DFT results

According to DFT-PBEsol, ScInN2 (#166) ((0001) in-plane biaxial strain of +0.75%) has a theoretical VBM–CBM gap of 1.88 eV.

At the DFT-r2SCAN level, CdMgC2S6 (#148) shows a theoretical VBM–CBM gap of 1.13 eV.

At the HSE06@PBE level, perite (PbBiO2Cl) shows a theoretical VBM–CBM gap of 2.96 eV. In the lab, it shows an optical gap of 2.45 eV (at an unstated temperature, by diffuse reflectance, on a powder).

According to HSE06@PBE, 1T-hafnium(IV) sulfide (#164) (-1% uniaxial deformation along [1-100]) has a theoretical VBM–CBM gap of 1.71 eV. In the lab, unstrained HfS2 (1T octahedral layered, P-3m1) shows a band gap of 1.96 eV.

At the DFT (LDA) level, CdMg5S3Te3 (#156) shows a theoretical VBM–CBM gap of 0.72 eV.

At the HSE06@PBE level, cubic lead(II) zirconate shows a theoretical VBM–CBM gap of 3.50 eV.

According to DFT-PBEsol, 4H-germanium (#194) ((10-10) in-plane biaxial strain of +1.5%) has a theoretical VBM–CBM gap of 0.00 eV.

According to DFT-PBEsol, HfZrO4 (hafnium zirconate) (#11) has a theoretical VBM–CBM gap of 4.49 eV.

At the DFT-PBEsol level, CoZnO2 (#8) ((001) in-plane biaxial strain of -2.25%) shows a theoretical VBM–CBM gap of 0.00 eV.

According to DFT-PBE, Sr2SnTiO6 (#25) has a theoretical VBM–CBM gap of 2.30 eV.

At the DFT-r2SCAN level, FeSi-type ruthenium monosilicide (#198) shows a theoretical VBM–CBM gap of 0.29 eV. When it is measured, the band gap is 0.26 eV (electrical transport).

According to HSE06@PBE, HfZr3O8 (Pmm2) (+2.25% shear strain between [100] and [010]) has a theoretical VBM–CBM gap of 6.11 eV.

According to PBEsol+D3(BJ), alpha-cristobalite SiO2 (P41212) has a theoretical VBM–CBM gap of 5.58 eV. In the lab, SiO2 (amorphous, fused silica) shows a band gap of 9.0 eV (298 K).

At the DFT-HSE06 level, ZnO (zinc monoxide) (#123) (+2.4% biaxial (001) strain at constant perpendicular cell length) (remark: doubtful: the step to a band edge, which was taken from another method's bands, may not hold here) shows a theoretical VBM–CBM gap of 1.04 eV. As measured, unstrained ZnO (hexagonal) has a band gap of 3.2 eV (300 K, direct).

According to GW (G0W0 from PBE), W2Se3Te (#156) has a theoretical VBM–CBM gap of 1.01 eV.

According to PBE+D3(BJ), Sb2S3 (diantimony trisulfide) (#12) (uniaxial strain ∥ [100]: -4.5%, transverse dimensions constant) has a theoretical VBM–CBM gap of 0.72 eV. As measured, unstrained Sb2S3 (Pnma) has a band gap of 1.62 eV.

According to DFT-r2SCAN, FePt3 (#123) (at a pressure of 3 GPa) has a theoretical VBM–CBM gap of 0.00 eV.

According to PBE0@PBE, Mg4SnSiO8 (F-43m) (-1.5% biaxial strain in the (001) plane) has a theoretical VBM–CBM gap of 5.58 eV.

According to DFT-r2SCAN, Co3PdSi4 (#146) ((10-10) in-plane biaxial strain of +1%) has a theoretical VBM–CBM gap of 0.00 eV.

According to DFT-r2SCAN, W6RhPt (#123) ((001) in-plane biaxial strain of -2%) has a theoretical VBM–CBM gap of 0.00 eV.

According to DFT-HSE06, SnLa2TiO6 (#148) has a theoretical VBM–CBM gap of 2.02 eV.

At the HSE06@PBE level, CdCN2 (cadmium carbodiimide) (#166) shows a theoretical VBM–CBM gap of 3.54 eV.

According to DFT-HSE06, RbBiO2 (#15) has a theoretical VBM–CBM gap of 3.16 eV.

At the GW (G0W0 from PBEsol) level, hexagonal gallium monophosphide ((10-10) in-plane biaxial strain of -2%) shows a theoretical VBM–CBM gap of 1.76 eV. When GaP (wurtzite, P63mc) is measured, the band gap is 2.13 eV (nanostructure, 4 K).